First-principles data

| Formula | Space group | Case | Theory | Remark | Highest Γ-point phonon frequency [cm⁻¹] | experiment |
|---|---|---|---|---|---|---|
| AlOCl | Pmmn | -2% uniaxial strain along [100] | PBE+D3(BJ) | without LO-TO splitting | 787 | - |
| trigonal Al2Co | P-3m1 | - | EAM (force field) | doubtful: it relaxed to a cell whose proportions differ from the given one's by over 8%; without LO-TO splitting | 285 | - |
| PtSe2 | - | isolated sheet, both in-plane lattice constants changed by +1.5% | DFT (PBEsol) | without LO-TO splitting | 228 | - |
| hexagonal MoN | P63mc | at 8 GPa | DFT (PBE) | without LO-TO splitting | 725 | - |
| tetragonal ordered Cd0.8Mg0.2Se | I-4m2 | - | PBEsol+D3(BJ) | without LO-TO splitting | 315 | - |
| trigonal Mg2S3Zn | P3m1 | - | DFT (PBE) | without LO-TO splitting | 376 | - |
| tetragonal Al2PtRh | P4/mmm | (001)-plane biaxial strain: -2.25% | DFT (PBE) | without LO-TO splitting | 363 | - |
| orthorhombic BiBrSe | Pnma | lattice parameters set to BiSBr values | rVV10 | without LO-TO splitting | 184 | BiBrSe (Pnma): highest zone-centre phonon 180 cm⁻¹ (film, Raman) |